Computed values

Task: estimate the r2SCAN meta-GGA result for bismuth orthophosphate in Cmcm.
Answer: volume 13 Å3/atom
Experiment gives BiPO4 (P21/m) a volume of 13.44 Å³/atom (diffraction).